Computed values

With CHGNet 0.3.0 (machine-learned potential), we obtain for Cd2 Cr1 O4 [Fmmm] (remark: not the ground state; doubtful: it relaxed to a cell whose proportions differ from the given one's by over 8%) a volume of 12.1 A^3/atom.
With r2SCAN, we obtain for wurtzite InSb a volume of 35.2 A^3/atom. When InSb (F-43m) is measured, the volume is 33.98 Å³/atom (diffraction).
Calculations on HfZrN2 [P-6m2] (+0.5% uniaxial strain along [1-100]) with AM05 (remark: doubtful) yield a Fermi-surface average of vF of 4.654 10⁵ m/s.
With PET-OMat-S (machine-learned potential), we obtain for Co1 Fe1 [R-3m] (-1.5% uniaxial strain parallel to [0001]) a volume of 11.3 A^3/atom. Experiment gives unstrained Co1 Fe1 (Pm-3m) a volume of 11.66 Å³/atom (diffraction).